Simulation summary

Calculations on HfN (F-43m) with PET-OMAD-S (machine-learned potential) yield a volume per atom of 14.4 A^3/atom. Experimentally, HfN (Fm-3m) has a volume of 11.53 Å³/atom (diffraction).